DFT results

ClGdMoO4 (#12) was studied in hybrid DFT (HSE06), where its calculated smallest direct gap equals 4.27 eV and its calculated Eg^SOC equals 3.91 eV. Within r2SCAN0, baddeleyite (O2Zr) (no spin) is found to have a calculated smallest direct gap of 6.47 eV and a calculated density of 5.87 g/cm³. When O2Zr (baddeleyite, P21/c) is measured, the density is 5.73 g/cm³ (single crystal, approximate, natural mineral). When O2Zr (monoclinic, P21/c) is measured, the smallest direct gap is 5.3 eV (electron energy loss spectroscopy). Within hybrid DFT (HSE06), Ca2GeO10Si2Sn (#2) is found to have a calculated smallest direct gap of 5.68 eV. Within hybrid DFT (HSE06), GeSe2Sn (#26) is found to have a calculated smallest direct gap of 1.48 eV. Within hybrid DFT (HSE06), Ag2HgGeSeS3 (Cm) is found to have a calculated smallest direct gap of 1.04 eV and a calculated Eg^SOC of 1.03 eV. Within r2SCANh, kanonaite (AlMnO5Si) is found to have a calculated smallest direct gap of 3.37 eV, a calculated density of 3.46 g/cm³ and an energy above the lowest-energy combination of other phases of -17 meV atom⁻¹. K2MgS4Sn (#82) was studied in hybrid DFT (HSE06), where its calculated smallest direct gap equals 3.58 eV. Au3BN20O56 (#2) was studied in HSE06+D3, where its calculated smallest direct gap equals 3.41 eV, its calculated Eg^SOC equals 3.41 eV, its calculated density equals 2.86 g/cm³ and its energy above the lowest-energy combination of other phases equals 40 meV atom⁻¹.